Calculated properties

When unstrained TaPd3 (I4/mmm) is measured, the volume is 15.01 Å³/atom (diffraction).
Task: estimate the DFT-r2SCAN result for TiAl3-type TaPd₃ (+0.8% [100] uniaxial strain).
Answer: volume 15.3 Å³/atom

Task: estimate the r2SCAN+rVV10 result for SnTe₂ (P6₃mc) ([0001] axis strained by +3%, remaining dimensions unchanged).
Answer: density of states within about 0.2 eV of the Fermi level 0.367 states/eV per atom

Task: estimate the DFT-PBEsol result for HfTi2Zn3 (P4/mmm).
Answer: shear modulus (Hill average) 51.79 GPa, Young's modulus (Hill average) 136.7 GPa, elastic constant C11 151.4 GPa, elastic constant C12 113.3 GPa, elastic constant C13 114.6 GPa and elastic constant C33 152.3 GPa

Q: What does WC give for tetragonal copper nitroprusside (FeCuC₅N₆O) ((110) plane strained biaxially by +0.8%)?
A: The magnetic moment is 0.07 μB/atom.

Q: What does MACE-MPA-0 (machine-learned potential) give for PtGeS (Pca2₁)?
A: The bulk modulus is 155 GPa.

Q: What does rSCAN give for Hf₂TaRu (P4/mmm)?
A: The density of states within about 0.2 eV of the Fermi level is 0.837 states/eV per atom and the mean Fermi velocity is 4.398 10⁵ m/s.

Q: What does DFT-r2SCAN give for CdPbSSe (R3m)?
A: The hole mass (harmonic mean over directions) is 0.765 m_e.

Task: estimate the PET-OMat-S (machine-learned potential) result for Pd₃CuO (Pm3̄m).
Answer: lowest optical phonon at the zone centre (negative if imaginary) 80.77 cm⁻¹

Task: estimate the DFT-PBEsol result for FePdNi (Amm2).
Answer: density of states within about 0.2 eV of the Fermi level 0.813 states/eV per atom, spin polarisation near the Fermi level -68.66 % and largest spin moment on one atom 2.897 μB

Q: What does DFT-r2SCAN give for AgInGeS₄ (I4̄)?
A: The calculated band gap is 2.01 eV.

Q: What does DFT (LDA) give for NbV₂CrN₄ (Cmmm)?
A: The magnetic moment is 0.20 μB/atom.

Q: What does CHGNet 0.3.0+D3(BJ) (machine-learned potential) give for laitakarite (Bi₄Se₃) ((101̄0) plane strained biaxially by +1%)?
A: The energy relative to the unstrained cell is -0.205 meV/atom and the mean in-plane stress, positive in tension is -0.200 GPa.

Q: What does PET-OMAD-S (machine-learned potential) give for Zr₄MoN₄ (I4/m)?
A: The bulk modulus is 218 GPa.

Q: What does M08-HX give for C₄H₇BrINS₂ (Cc) ([100] axis strained by -4.5%, remaining dimensions unchanged)?
A: The calculated band gap is 5.96 eV.

Q: What does LDA (VWN) give for HfMnIrGe (F4̄3m) (lattice fixed to that of TiMnIrGe)?
A: The magnetic moment is 0.00 μB/atom.

Q: What does rev-vdW-DF2 give for PbS₃ (P2₁/m)?
A: The volume is 25.3 Å³/atom.